Calculated properties

Compound & Space group & Case & Functional & Calculated E$_{gap}$ [eV] & experiment \\
\hline
Sc$_{4}$PAsBiSb & P2/m & - & vdW-DF-cx & 0.00 & - \\
PdAuIn$_{2}$ & P4/mmm & - & MGGAC & 0.00 & - \\
CsNaZnO$_{2}$ & C2/c & - & r²SCAN+D3(BJ) & 2.94 & - \\
SrCuSb & P$\bar{6}$m2 & on the lattice of SrPtSb & SCAN & 0.00 & - \\
SiC (carborundum) & Imm2 & - & HSE06 hybrid DFT & 1.18 & SiC (6H, P63mc): band gap 3.0 eV (UV-Vis-NIR transmission) \\
ScAl$_{4}$Sb$_{4}$P & I$\bar{4}$ & - & evGW0@r²SCAN & 1.83 & - \\
ordered Sc$_{0.2}$Al$_{0.8}$N & I$\bar{4}$m2 & - & DFT (PBEsol) & 2.54 & Sc0.2Al0.8N (alloy, P63mc): band gap 5.0 eV (film, absorption edge from spectroscopic ellipsometry) \\
Sn$_{4}$MgSe$_{2}$Te$_{3}$ & R3m & on the lattice of Pb4MgSe2Te3 & DFT (PBEsol) & 0.17 & - \\
ordered InAs$_{0.4}$Sb$_{0.6}$ & Imm2 & - & HISS & 0.48 & InAs0.4Sb0.6 (alloy, F-43m): optical gap 0.1 eV (298 K, approximate composition of gap minimum; may be raised by Moss-Burstein shift, optical absorption) \\
MgSnPAs & R3m & on the lattice of CdSnPAs & HSE06 hybrid DFT & 0.32 & - \\
CaCo2SiPb & I4mm & - & HISS & 0.00 & - \\
Al$_{6}$NP$_{5}$ & Pmm2 & - & HSE06 hybrid DFT & 1.15 & - \\
SrCa$_{3}$Pb$_{6}$Ga$_{2}$ & R3m & - & r²SCAN+SOC & 0.00 & - \\
PInO$_{3}$ & Cmc2$_{1}$ & - & r²SCAN+D3(BJ)-ATM & 3.32 & - \\
KIn2Cu3P2 & R-3m & - & DFT (PBEsol) & 0.00 & - \\
TaMo & Imma & - & r²SCAN+SOC & 0.00 & - \\